Relaxed structures from a DFT study of 2H-WSe2 (P63/mmc) with Br on 2.08% of the Se sites (6.7×10²⁰ cm⁻³); bulk layered crystal, periodic array of neutral dopants, at the undoped r2SCAN+rVV10 lattice

They can include metastable forms, forms that only their symmetry keeps from distorting, and reference structures, such as a clean host or a free molecule. Many lattices were held, and may come from another functional.

A doped cell (1 Br, 47 Se and 24 W atoms), relaxed in r2SCAN+rVV10 on the undoped crystal's lattice:
72
Lattice="-9.9001 -5.7158 0 -9.9001 5.7158 0 0 0 -13.1509" pbc="T T T"
Se -8.25 -4.763 -11.534
Se -13.2 -1.905 -11.533
Se -9.9 -1.905 -11.533
Se -6.6 -1.905 -11.533
Se -3.3 -1.905 -11.535
Se -14.85 0.953 -11.533
Se -11.55 0.952 -11.534
Se -8.25 0.953 -11.533
Se -4.95 0.953 -11.534
Se -1.65 0.953 -11.535
Se -9.9 3.811 -11.535
Se -6.6 3.811 -11.533
W -9.9 -3.811 -9.864
W -6.6 -3.811 -9.863
W -14.85 -0.953 -9.863
W -11.55 -0.953 -9.863
W -8.25 -0.953 -9.863
W -4.949 -0.952 -9.864
W -1.65 -0.953 -9.866
W -13.199 1.905 -9.864
W -9.901 1.905 -9.864
W -6.6 1.905 -9.863
W -3.3 1.904 -9.864
W -8.251 4.764 -9.864
Se -8.25 -4.763 -8.193
Se -13.2 -1.905 -8.194
Se -9.9 -1.905 -8.194
Se -6.6 -1.905 -8.194
Se -3.3 -1.905 -8.195
Se -14.85 0.953 -8.194
Se -11.55 0.953 -8.193
Se -8.25 0.953 -8.194
Se -4.95 0.953 -8.193
Se -1.65 0.953 -8.195
Se -9.9 3.81 -8.195
Se -6.6 3.811 -8.194
Se -13.204 -3.798 -4.966
Se -9.896 -3.798 -4.966
Se -18.138 -0.956 -4.966
Se -14.85 -0.953 -4.956
Se -8.25 -0.953 -4.956
Se -4.962 -0.956 -4.966
Br -1.65 -0.953 -5.043
Se -13.209 1.896 -4.966
Se -9.891 1.896 -4.966
Se -6.61 -3.816 -4.95
Se -11.55 -0.941 -4.95
Se -6.59 1.899 -4.95
W -8.272 -4.776 -3.286
W -11.55 -4.723 -3.285
W -16.502 -1.902 -3.286
W -13.202 -1.909 -3.286
W -9.899 -1.909 -3.286
W -6.598 -1.902 -3.286
W -3.335 -1.925 -3.285
W -4.928 0.94 -3.286
W -14.846 0.953 -3.286
W -11.55 0.978 -3.286
W -8.254 0.953 -3.286
W -9.865 3.791 -3.285
Se -1.65 -0.953 -1.656
Se -13.191 -3.807 -1.606
Se -9.909 -3.807 -1.606
Se -6.609 -3.815 -1.62
Se -14.85 -0.953 -1.613
Se -8.25 -0.953 -1.613
Se -4.949 -0.962 -1.606
Se -11.55 -0.943 -1.62
Se -13.207 1.911 -1.606
Se -9.893 1.911 -1.606
Se -6.592 1.9 -1.62
Se -8.251 4.754 -1.606
